LAK predicts that Si4GeC3 (P-43m) (+0.5% [111] uniaxial strain) has a computed band gap E_g of 0.00 eV.
PBEsol+U predicts that CrV3O6 (R3m) (lattice parameters set to TiV3O6 values) (remark: doubtful) has a computed band gap E_g of 0.00 eV.
LDA gives Ni7Si4 (P-6m2) a computed band gap E_g of 0.00 eV.
PBEsol gives GaAlNAs (Pmm2) (lattice parameters set to GaAlNSb values) a computed band gap E_g of 0.00 eV.
HSE06 predicts that NaCrSe2 (R-3m) has a computed band gap E_g of 1.34 eV.
PBEsol predicts that Nb2InC MAX phase (P63/mmc) (+1.5% biaxial strain in the (11-20) plane, other dimensions held) has a computed band gap E_g of 0.00 eV. Experiment gives unstrained Nb2InC (P63/mmc) a band gap of 0 eV (a metal, no gap).
r²SCAN+rVV10 gives ordered W0.5Mo0.5Se2 (P-6m2) a computed band gap E_g of 1.03 eV. Measurements on W0.5Mo0.5Se2 (monolayer, P63/mmc) find an optical gap of 1.57 eV (monolayer, 300 K, photoluminescence).
GW (G₀W₀@PBEsol) predicts that ordered In0.75Al0.25P (P-43m) (biaxial ε_∥ = -1.2%, (001) plane) has a computed band gap E_g of 1.77 eV. Experiment gives In0.75Al0.25P (alloy, P63mc) a band gap of 2.05 eV (nanostructure, 300 K, cathodoluminescence).
GW (G₀W₀@PBE) predicts that rutile TiO2 (P42/mnm) (+1.2% biaxial strain in the (001) plane) has a computed band gap E_g of 3.16 eV. Measurements on unstrained TiO2 (rutile, P42/mnm) find a band gap of 3.0 eV (bulk).
PBE gives Na2CoSnO4 (C2/m) (biaxial ε_∥ = +1%, (001) plane) a computed band gap E_g of 0.30 eV.
PBE predicts that BaHfFe2Si2 (P4mm) (biaxial ε_∥ = +1.6%, (100) plane) has a computed band gap E_g of 0.00 eV.
LDA gives CeIr5 (P6/mmm) (pressurized to 20 GPa) a computed band gap E_g of 0.00 eV. Experiment gives CeIr5 (P6/mmm) at ambient pressure a band gap of 0 eV (a metal, no gap).
LAK gives PdFeGaAl (P4mm) a computed band gap E_g of 0.00 eV.
vdW-DF2 gives MoCrO3S3 (Pm) a computed band gap E_g of 0.37 eV.
r2SCAN predicts that VNiSi (F-43m) has a computed band gap E_g of 0.00 eV.
HSE06 predicts that TlAlPAs (Pmm2) (on the lattice of InAlPAs) has a computed band gap E_g of 1.05 eV.